Crystal; Symmetry; System; experimental value; Method; Theoretical band gap [eV]
Al3As2InSb2; Cm, #8; ε_biax = -0.8% in the (010) plane; -; r2SCAN+D4; 0.50
Sc3CuIn3Si2; P-62m; -; -; DFT (LDA); 0.00
Al4AsP3; I-42m, #121; +2.4% [001] uniaxial strain; -; DFT-HSE06; 2.01
MgCoGe; P4/nmm; -0.75% biaxial strain in the (001) plane; -; HISS; 0.00
thortveitite (Sc2Si2O7); C2/m; -0.5% uniaxial strain along [001]; -; mTASK; 6.21
Hf2N2Zr; C2/m, #12; -; -; DFT-r2SCAN; 0.00
AgScSe3Sr; Cmcm, #63; -; -; evGW@r2SCAN; 2.67
Sb3SiTi2; P-4m2, #115; -; -; r2SCAN-L; 0.00
ZnZr3; Pmmm, #47; -; -; HISS; 0.00
P2SnZn; P-4m2, #115; -; P2SnZn (chalcopyrite, I-42d): band gap 1.45 eV (300 K, direct, undoped); mBJ+SOC; 1.19
cubic AlP; -; +1% [110] uniaxial strain; unstrained AlP (F-43m): band gap 2.5 eV; DFT-HSE06; 2.27
Br4Pd; I41md, #109; -; -; HSE03; 0.00
CaF6InV; P312, #149; -; -; DFT-r2SCAN; 1.05
MgCd5Pt4Au2; I4/mmm; -; -; MS0; 0.00
BaCd3Te4; P4/mmm, #123; lattice fixed to that of BaCa3Te4; -; DFT-r2SCAN; 0.00
Ga4MgO7; C2/c, #15; under 6 GPa; -; DD-r2SCANH; 6.43
CN2Nb3; Ima2, #46; -; -; DFT-HSE06; 0.00
RbS2Sc; R-3m, #166; -; -; DFT-HSE06; 2.75
GeHf; P21/m, #11; -; GeHf (Pnma): band gap 0 eV (metallic, no gap); rev-vdW-DF2; 0.00
Cd3LiO4Rb; Cm, #8; -; -; DFT-PBEsol; 0.77
W5Mo4; I4/mmm; -3% biaxial strain in the (100) plane; -; HISS; 0.00
Ga2NiS4; C2/m, #12; -; Ga2NiS4 (P-3m1): band gap 1.6 eV (0 K, indirect absorption edge against temperature); HSE12; 2.24
β-Ga2O3; C2/m; +1.2% biaxial strain in the (100) plane; unstrained Ga2O3 (C2/m): band gap 4.9 eV (direct); DFT-HSE06; 4.11
AgAu4Sn; F-43m, #216; -; -; DFT-r2SCAN; 0.00